compound  symmetry  system  functional  remark  result  expt.
cassiterite (SnO2)  -  -  GGA-PBEsol  doubtful: it includes the strain energy of another functional's geometry  E_form -1.74 eV atom⁻¹  formation enthalpy -577.6 kJ/mol, or -1.995 eV/atom (298 K)
RbFeCl3  P63/mmc  +1% biaxial strain in the (0001) plane  r²SCAN  -  lattice constant a 7.185 Å; lattice constant c 5.860 Å; ρ 3.140 g/cm³; average nearest-neighbour interatomic distance 2.701 Å; shortest Cl–neighbor distance in the first coordination shell 2.478 Å; distance from chlorine to the furthest atom in its first coordination sphere 2.478 Å  unstrained RbFeCl3 (P63/mmc): a = 6.99, c = 5.95 Å (4.2 K, neutron powder diffraction)
B3 ZnO  -  -  SevenNet-l3i5+D3(BJ) (machine-learned potential)  -  isotropic shear modulus μ (Hill approximation) 37.12 GPa; VRH-averaged elastic modulus E 102.5 GPa; energy relative to wurtzite 4.77 meV/atom  ZnO (P63mc): shear modulus 44.3 GPa, Young's modulus 123 GPa (298 K, isotropic average from single-crystal elastic constants)
Rb2AgInCl6 double perovskite  Fm-3m  -  HSE06@PBE  -  calculated min. direct gap 2.236 eV  -